| Crystal | Symmetry | Case | Functional | Remark | Result | lab value |
|---|---|---|---|---|---|---|
| cubic Pb2AlTaO6 | Fm-3m | - | revPBE | - | incompressibility 163 GPa | - |
| NaCoCl3 | Cmcm | - | PBEsol | - | a 3.558 Å; cell parameter along the b axis 12.04 Å; cell length c 8.949 Å | - |
| MgCdSn2O6 | R3 | In substituting for Sn (site 2 of 2), 25% In | PBEsol | - | a 5.412 Å; cell length c 14.41 Å; average bond length at the dopant site (6 nearest neighbors) 2.182 Å; ΔV_atom/V_atom 0.461 % | - |
| tetragonal Sc2YN3 (110) surface | I4/mmm | 4.6 Å thin film | PET-OMat-S (machine-learned potential) | - | surface energy σ 0.94 J m⁻² | - |
| rhombohedral GeSb2Se2Te2 | R3m | isolated sheet, 1-layer-thick film | vdW-DF-C09 | - | calculated direct band gap 0.364 eV | - |
| tetragonal HfCo2Si (110) surface | P4/mmm | 3.9 Å thin film | PBE | - | N(E) within ~0.2 eV of E_F 1.230 states/eV per atom | - |
| CuO | P42/mmc | (101) surface, 10.3 Å film | SevenNet-0 (machine-learned potential) | - | surface energy σ 0.60 J m⁻² | - |
| hexagonal ordered InTe0.5Se0.5 | P63mc | Sn_In (next to 1 In and 3 Se), on 1 of 16 sublattice sites | rev-vdW-DF2 | doubtful: the moment doesn't fit the electron count, so bands are partly filled on this k-mesh | net μ_spin per cell 0.556 μ_B; maximum site-projected spin moment 0.079 μ_B | - |
| Si4H | - | isolated sheet, Br substitution at the outermost H sites | PBEsol | - | conduction band minimum below the vacuum level 4.59 eV | - |
| rhombohedral Y2Sc2InN5 | R3m | Hg_In, on 1 of 4 sublattice sites | r2SCAN | - | calculated width of the largest electronic gap close to E_F 0.946 eV; calculated occupied-unoccupied gap 0.000 eV | - |
| Al4Hf3C6 | R-3m | neutral Al-on-Hf antisite (site 2 of 2), 52-atom cell | PBEsol | - | mean radial shift ⟨Δr⟩ of the defect's first neighbours (negative if inward) -0.014 Å; maximum displacement of a host atom from its unrelaxed position 0.032 Å | - |
| hexagonal LaCl3 | P63/m | neutral Li interstitial, 24-atom cell | PBE | - | calculated width of the largest electronic gap close to E_F 4.372 eV; calculated occupied-unoccupied gap 0.000 eV | undoped LaCl3 (P63/m): band gap = 7.0 eV |
| tetragonal CsAgF3 | I4/mcm | K_Cs, on 1 of 6 sublattice sites | PBEsol | - | substitutional energy 0.21 eV | - |
| monoclinic ordered Sn0.25Si0.25Ge0.5 (001) surface | C2/m | 14.2 Å film with H-terminated surfaces | PBE | - | valence band maximum below the vacuum level 4.50 eV | - |
| trigonal TiO2 (10-11) surface | P3121 | 3.9 Å thin film | PBEsol | - | average nearest-neighbour interatomic distance 1.864 Å; vertical distance between the film's topmost and bottommost nuclei 2.001 Å; minimum distance between any two atoms 1.860 Å | - |
| trigonal PtBi2 | P31m | Pb_Bi (site 1 of 3), 16.7% Pb-doped | LDA | - | N(E) within ~0.4 eV of E_F 0.420 states/eV per atom | - |
| L12 Fe3Pt (111) surface | Pm-3m | 8.5 Å thin film | PBE | - | workfunction 4.57 eV | - |
| BiSc3Se2Te3S | - | neutral Sc vacancy (next to 3 Se and 3 Te) in a sheet, 20-atom cell | LDA | doubtful | workfunction 6.34 eV | - |
| α-SnSe | - | isolated sheet, 2 ML | rev-vdW-DF2 | doubtful | cleavage energy 0.48 J m⁻² | - |
| Zr3Se2S4 | - | isolated sheet | MS2 | - | hole effective mass (harmonic mean over directions) 0.279 m_0 | - |
| trigonal MgZn2O3 (11-20) surface | P3m1 | 9.8 Å thin film | HSEsol | - | valence band maximum below the vacuum level 6.75 eV | - |
| orthorhombic ordered Sn0.5Si0.5O2 (010) surface | Cmmm | 16.1 Å thin film | PBEsol | - | valence band maximum below the vacuum level 7.18 eV | - |
| theta-Al2O3 (100) surface | - | 17.4 Å thin film | HSEsol | - | conduction band minimum below the vacuum level 2.26 eV | Al2O3 (phase not stated): electron affinity = 1.92 eV |
| orthorhombic CoPd2Ni (110) surface | Pmmm | 6.4 Å thin film | LDA | doubtful: the cells may differ in a second way, such as a distortion that only some of them made, so their differences needn't come from the stated change | net spin moment 0.83 μB/atom | - |
| Pt2PbO4 | P-1 | Cu substituting for Pt (site 3 of 4), 1 in 8 | PBEsol | - | a 5.584 Å; cell parameter along the b axis 6.129 Å; cell length c 6.559 Å; average bond length at the dopant site (4 nearest neighbors) 1.922 Å; ΔV_atom/V_atom -1.087 % | - |
| trigonal PtCuSn2 | P-3m1 | - | MACE-MPA-0 (machine-learned potential) | without LO-TO splitting | highest-frequency Γ mode without LO–TO splitting 198 cm^-1 | - |
| monoclinic IrNi3Si4 | Pm | Ir_i^0, 32-atom simulation cell | r2SCAN | - | N(E) within ~0.4 eV of E_F 0.269 states/eV per atom | - |
| ScGaAlN3 | I4mm | - | PBE | - | calculated band gap 0.84 eV | - |
| PbBr2 | - | isolated sheet | WC | - | conduction band minimum below the vacuum level 4.34 eV | - |
| monoclinic ordered CdS0.25Se0.75 (010) surface | Cm | 10.6 Å thin film | PBEsol | - | valence band maximum below the vacuum level 5.82 eV | - |
| zinc-blende GaP (110) surface | F-43m | 9.6 Å thin film | PET-OMat-S+D3(BJ) (machine-learned potential) | - | surface energy σ 1.03 J m⁻² | surface energy = 1.9 J/m² (zinc-blende, (110) face) |
| tetragonal Ga2NAs | P-4m2 | Ga_As^0, 32-atom simulation cell | LDA | doubtful | net μ_spin per cell 0.000 μ_B | - |